{"compound": "barium carbonate (BaCO3)", "space_group": "C2/m", "method": "MACE-MPA-0 (machine-learned potential)", "atomic volume [Å³ per atom]": 16.5, "measured": "BaCO3 (Pnma): volume 15.19 Å³/atom (diffraction)"}
{"compound": "InGa2As3", "space_group": "I-4m2", "system": "(100) facet, 10.4 Å thick layer", "method": "PET-OMAD-S (machine-learned potential)", "specific surface energy [J m-2]": 0.59}
{"compound": "NiAgCu2", "space_group": "P21/m", "system": "(010) facet, 7.9 Å thick layer", "method": "DFT (PBEsol)", "mean nearest-neighbor separation [Å]": 2.442, "slab thickness d between the centres of the outermost atoms [Å]": 7.105, "minimum interatomic distance [Å]": 2.356}
{"compound": "ordered W0.5Mo0.5Si2", "space_group": "Pmmn", "method": "DFT (PBE)", "unit-cell edge length a [Å]": 3.223, "b lattice parameter [Å]": 7.868, "length of lattice vector c [Å]": 6.450, "calculated density [g cm⁻³]": 7.963, "mean nearest-neighbor separation [Å]": 2.606, "minimum interatomic distance [Å]": 2.597}
{"compound": "NiPtCo2O4", "space_group": "P2/m", "method": "DFT (PBE)", "atomic volume [Å³ per atom]": 10.1}
{"compound": "fluorite ceria", "system": "(111) facet, 6.3 Å thick layer", "method": "RPBE", "IP [eV]": 6.15, "measured": "CeO2 (Fm-3m): ionisation energy 7.7 eV (film, (111) face, photoelectron spectroscopy)"}
{"compound": "MgCePd", "space_group": "P-62m", "system": "Cu_{Pd} (9-fold site), substituted fraction x = 1/9", "method": "DFT (PBEsol)", "substitution energy [eV]": 1.44}
{"compound": "wurtzite ZnTe", "space_group": "P63mc", "system": "(10-10) surface, 14.8 Å film", "method": "SevenNet-0 (machine-learned potential)", "specific surface energy [J m-2]": 0.20, "measured": "ZnTe (F-43m): surface energy 0.56 J/m² ((110) face, fracture energy, fracture experiments)"}
{"compound": "β-MgPd3", "space_group": "Pm-3m", "system": "(111) facet, 4.5 Å thick layer", "method": "DFT-LDA", "electronic density of states near the Fermi level (within about 0.2 eV) [states/eV per atom]": 0.979}
{"compound": "Li2ZrTeO6", "space_group": "R3", "method": "HSE06@PBE", "calculated max. energy gap near EF [eV]": 4.960, "calculated highest occupied to lowest unoccupied eigenvalue gap [eV]": 4.960, "measured": "band gap 4.08 eV"}
{"compound": "CoNiGe2", "space_group": "Pmn21", "method": "DFT (PBEsol)", "electronic density of states near the Fermi level (within about 0.2 eV) [states/eV per atom]": 0.368}
{"compound": "InGaAl2S6", "space_group": "Cm", "method": "HSE06@PBE", "calculated energy gap [eV]": 2.46}
{"compound": "MoReSe4", "space_group": "Cm", "system": "2D form, N = 2 layers", "method": "PBE+D3(BJ)", "work function Φ [eV]": 4.18}
{"compound": "CoPtNi", "space_group": "P3m1", "method": "EAM (force field)", "remark": "without LO-TO splitting", "top zone-centre optical mode [cm^-1]": 278}
{"compound": "CrPI", "space_group": "R3m", "system": "2D form, 1-layer slab", "method": "DFT-LDA", "electronic density of states near the Fermi level (within about 0.2 eV) [states/eV per atom]": 0.634, "spin polarisation near the Fermi level [%]": 99.29, "largest local magnetic moment (spin contribution) [μ_B]": 2.610}
{"compound": "WSiGe", "space_group": "Pmmn", "system": "(010) surface, 12.0 Å film", "method": "r2SCAN meta-GGA", "electronic density of states near the Fermi level (within about 0.2 eV) [states/eV per atom]": 0.500}
{"compound": "Ta2CrSi6", "space_group": "C222", "system": "(001) facet, 12.9 Å thick layer", "method": "r2SCAN+rVV10", "remark": "doubtful", "electronic density of states near the Fermi level (within about 0.2 eV) [states/eV per atom]": 0.554}
{"compound": "In6AlGaN8", "space_group": "Cm", "method": "GFN1-xTB (tight binding)", "incompressibility [GPa]": 81}
{"compound": "GeSSe", "space_group": "P2/m", "system": "2D form, N = 3 layers", "method": "PBE+D3(BJ)", "remark": "doubtful", "electronic density of states near the Fermi level (within about 0.2 eV) [states/eV per atom]": 0.128}
{"compound": "GeBi2Te4", "space_group": "R-3m", "system": "Ge_{i}^{×}, 28-atom supercell, elemental reference states", "method": "optB88-vdW", "remark": "doubtful: it includes the strain energy of another functional's geometry", "energy of formation [eV]": 2.03}
{"compound": "ordered Hf0.5Zr0.5Se2", "system": "2D form", "method": "HSE03", "IP [eV]": 6.06}
{"compound": "Cd3Hg3STe5", "space_group": "Cm", "system": "Te_{Hg}^{×} (site 1 of 3), 36-site supercell", "method": "r2SCAN meta-GGA", "mean radial displacement of the defect's first coordination shell (positive outward) [Å]": 0.152, "maximum host-atom displacement Δr_max [Å]": 0.591}
{"compound": "Cu3Sn", "space_group": "Pmmn", "system": "(100) facet, 4.3 Å thick layer", "method": "revPBE", "electronic density of states near the Fermi level (within about 0.2 eV) [states/eV per atom]": 0.539}
{"compound": "SnGeSi", "space_group": "P3m1", "system": "(11-20) surface, 6.2 Å film, hydrogen-capped", "method": "r2SCAN meta-GGA", "IP [eV]": 4.79}